First-principles data

1. Sr2CeZrN4 [P2/m], 1 + 1 superlattice: HSE06 hybrid DFT (remark: doubtful) mean electron mass 0.40 m_e
2. hexagonal Pd2S [P6_3/mmc]: optPBE-vdW density of states within about 0.4 eV of the Fermi level 0.587 states/eV per atom
3. Nb2V2PdIn [Cmm2], 2 + 2 superlattice: PET-OMAD-S (machine-learned potential) bulk modulus 158 GPa
4. tetragonal Yb2Eu2Bi2O [I4/mmm], periodic 1/1 multilayer: r2SCAN meta-GGA (remark: doubtful: it includes the strain energy of another functional's geometry) energy of formation -1.90 eV/atom
5. BaCa2Zn2CdIn [R3m], 1 + 1 superlattice: PET-MAD-S 1.6 (machine-learned potential) elastic Debye temperature 200.0 K
6. CaMgCu2 [P4/mmm]: SCAN+rVV10 (remark: doubtful: it includes the strain energy of another functional's geometry) energy of formation -0.06 eV/atom
7. trigonal SrInSnH [P3m1]: r²SCAN+D3(BJ) (remark: doubtful: it includes the strain energy of another functional's geometry) energy of formation -0.51 eV/atom
8. alpha′-Ag3In [Pm-3m]: DFT (PBEsol) volume 17.7 Å³/atom; vs measured: volume 17.79 Å³/atom (diffraction)
9. C15 GdAl2: r2SCAN meta-GGA density of states within about 0.4 eV of the Fermi level 0.419 states/eV per atom, spin polarisation near the Fermi level -10.04 %, largest spin moment on one atom 6.992 μB
10. α-CuInSe2: N12 energy of formation -0.38 eV/atom; vs measured: formation enthalpy -200 kJ/mol, or -0.52 eV/atom
11. rhombohedral Hg4SrBiAs [R3m], periodic 1/1 multilayer: MS-B86bl theoretical band gap 0.00 eV
12. orthorhombic Sc2Zr3Ti3P4 [Pmm2], periodic 1/1 multilayer: OFR2 density of states within about 0.4 eV of the Fermi level 0.712 states/eV per atom
13. AuIn [P63/mmc]: HSE06 hybrid DFT theoretical band gap 0.00 eV; vs measured: AuIn (phase not stated): band gap 0 eV (a metal, no gap)
14. orthorhombic Ta2Mo2CoIrRh2 [Pmmm], periodic 2/2 multilayer: HSE12 volume 14.5 Å³/atom
15. tetragonal CoPb2 [I4/mcm]: HISS theoretical band gap 0.00 eV
16. orthorhombic ZrRh [Cmmm]: DFT (PBEsol) energy of formation -0.77 eV/atom
17. hexagonal Hf4Os2Al3In3 [P-6m2], periodic 1/1 multilayer: HSE06 hybrid DFT volume 18.3 Å³/atom
18. VSe2H, sheet, two layers, turned 180°, Se over Se: HISS electron affinity 4.05 eV
19. L10 VRh: DFT (PBEsol) energy of formation -0.38 eV/atom
20. tetragonal RuSn2 [I4/mcm]: DFT (PBEsol) energy of formation -0.19 eV/atom
21. rhombohedral RbAlBiH [R3m]: PET-MAD-S 1.6+D3(BJ) (machine-learned potential) volume 28.4 Å³/atom
22. LiCaCl3 [R3c]: HSE06 hybrid DFT lattice constant a 6.694 Å, lattice constant c 18.32 Å, density 2.150 g/cm³, mean distance to the nearest neighbour 2.527 Å, mean distance from Li to its 6 nearest neighbours 2.648 Å
23. monoclinic In2SeSH2 [Pm], periodic 2/2 multilayer: rev-vdW-DF2 volume 24.0 Å³/atom
24. tetragonal Bi2VSbO8 [I-4], periodic 1/1 multilayer: DFT-LDA mean electron mass 2.66 m_e